At the PET-OMat-S (machine-learned potential) level, RuCrMo₂N₄ (P3m1) (P3m1 order with 4% unlike pairs) shows an E_f of -0.24 eV/atom.

According to SevenNet-l3i5 (machine-learned potential), ZnPt₆Co₄Fe (Pmm2) has an E_f of -0.17 eV/atom.

At the DFT-PBEsol level, Ga₃PAsSb (P3m1) (P3m1 order with 8% unlike pairs) shows a mean atomic volume of 23.7 Å3/atom.

At the EV93 level, Al₃GaP₃As (Pm) shows a m_e* of 0.42 m_e.

According to v2-sregTM, PdCo₃Mn (Imm2) (-3.6% biaxial strain in the (010) plane) has a net spin moment of 1.19 μB/atom.

At the hybrid DFT (HSE06) level, Cu2InGaTe4 (I-42m) shows a calculated minimum direct energy gap of 0.803 eV. In experiments on Cu2InGaTe4 (alloy, I-42d), the band gap is 1.27 eV (film, optical absorption).

At the PET-OMat-S (machine-learned potential) level, VFe2Al (Fm-3m) (-1% biaxial strain in the (001) plane) (remark: without LO-TO splitting) shows a top zone-centre optical mode of 388 1/cm.

According to DFT (r2SCAN), BiBa₂Cl (R3̄m) has a Debye temperature from elastic constants of 147.5 K.

At the TM level, zinc selenate (I4₁/a) (+1.5% uniaxial strain along [100]) shows an energy at which optical absorption first reaches 10 per micrometre of 3.985 eV, a reflectance at 589 nm of 12.97 %, a real refractive index (589 nm) of 2.126, a k at 589 nm of 0.000, a real refractive index (193 nm) of 2.146 and a k at 193 nm of 0.571.

According to optB88-vdW, Ga₂ZnTa (P4/mmm) (remark: doubtful) has an average v_F of 6.057 10⁵ m/s.

According to PET-MAD-S 1.6 (machine-learned potential), Ba5CuZn4 (P4/mmm) has a minimum optical phonon frequency ω_min at the Γ point (imaginary modes negative) of 25.68 1/cm.

According to DFT-PBEsol, GaCuCl₃Br (P1) has a bulk modulus B of 8 GPa.

According to MACE-MPA-0 (machine-learned potential), RuCaO₄ (I4₁/amd) (remark: without LO-TO splitting) has a top zone-centre optical mode of 822 1/cm.

At the PET-OMat-S (machine-learned potential) level, Ti2MnNi2CoAl2 (P-4m2) shows an elastic stiffness c44 of 100.3 GPa, a polycrystalline Poisson's ratio ν (Hill average) of 0.299, an aggregate compressional wave velocity V_P of 6.652 km s⁻¹, a speed of sound (shear waves, polycrystal) of 3.564 km s⁻¹ and a Debye temperature from elastic constants of 509.7 K.

According to PET-OMAD-S+D3(BJ) (machine-learned potential), Al₆Te₂Se₃S (P3m1) (+2% biaxial strain in the (0001) plane) has a strain energy per atom of 6.127 meV per atom and a mean in-plane stress σ_∥ (positive = tensile) of 1.897 GPa.

At the rVV10 level, C₅₂H₃₂N₆ (P1̄) shows a b-axis lattice constant of 8.666 Å, a lattice constant c of 14.50 Å, a ρ_calc of 1.352 g/cc, a mean nearest-neighbor separation of 1.171 Å, a shortest N nearest-neighbour distance of 1.332 Å and a d_max from N to its first coordination shell of 1.432 Å. When it is measured, a = 8.654, b = 8.868, c = 14.316 Å (single crystal, 295 K, single-crystal X-ray diffraction, on the paper's own axes).

At the r2SCAN0 level, delafossite cuprous aluminate (R3̄m) (+2% uniaxial strain along [0001], other dimensions held) shows a calculated band gap of 4.26 eV.

According to r2SCAN+rVV10, Ti6VAl5 (P2/m) (remark: doubtful: it includes the strain energy of another functional's geometry) has an E_f of -0.36 eV/atom.

According to MS-PBEl, RuAlTi₂N₄ (P6̄m2) has a near-Fermi-level density of states (DOS, window half-width ≈ 0.2 eV) of 0.342 states/eV per atom.

At the DFT-PBEsol level, Al₅CoRu₅Nb (I4̄m2) shows a bulk modulus B of 222 GPa.

At the DFT-PBEsol level, Pb2GeS3 (Amm2) shows a calculated band gap of 0.66 eV.

At the PET-OMat-S (machine-learned potential) level, Cr5Fe (Cmmm) shows a bulk modulus B of 185 GPa.

At the optB88-vdW level, InAlS2 (R-3m) shows a near-Fermi-level density of states (DOS, window half-width ≈ 0.2 eV) of 0.064 states/eV per atom, an isotropic shear modulus μ (Hill approximation) of 26.60 GPa, a VRH-averaged elastic modulus E of 69.08 GPa, an elastic stiffness c11 of 106.5 GPa, an elastic stiffness c12 of 33.03 GPa and an elastic stiffness c13 of 31.14 GPa.

According to HSE06+D3, BTe₃O₃F₁₅ (P6₃/m) (+3% biaxial strain in the (0001) plane) has a calculated band gap of 6.47 eV.